potassium lead chloride (P2₁/c) | RPBE | highest phonon at Γ with LO-TO splitting: 213 cm⁻¹
Ba3MgSb2O9 (P63/mmc) | revPBE | energy of formation: -2.1 eV/atom
defect chalcopyrite mercury selenogallate (I4̄) | PBE | calculated band gap: 0.9 eV; vs observed: band gap = 1.95 eV (300 K, unpolarized, optical absorption)
iseite (Mn₂Mo₃O₈) | r2SCAN | volume: 11 Å³/atom; vs observed: volume = 11.50 Å³/atom (diffraction)
YCu₂ (Imma) | r2SCAN+rVV10 | bulk modulus: 92 GPa
barium yttrium tantalate (Fm3̄m) | r2SCAN+rVV10, corrected for spin-orbit coupling | energy of formation: -3.5 eV/atom
monoclinic Cu2GeS3 (Cc) | optB86b-vdW | volume: 18 Å³/atom
tantalum(III) chloride (C2/m) | vdW-DF-cx | energy of formation: -1.3 eV/atom; vs observed: TaCl3 (phase not stated): formation enthalpy = -553.5 kJ/mol (298 K)
stolzite (lead tungsten oxide) | vdW-DF2 | energy of formation: -2.3 eV/atom; vs observed: formation enthalpy = -1122 kJ/mol (298 K)
spessartine (Mn₃Al₂Si₃O₁₂) | vdW-DF-cx | energy of formation: -2.5 eV/atom; vs observed: formation enthalpy = -5695 kJ/mol, or -2.951 eV/atom (polycrystal)
zircon-type neodymium orthovanadate | r2SCAN | lattice constant a: 7.360 Å | lattice constant c: 6.436 Å; vs observed: a = 7.331, c = 6.436 Å (zircon, powder XRD Rietveld)
hexagonal niobium diboride | r2SCAN0 | volume: 9 Å³/atom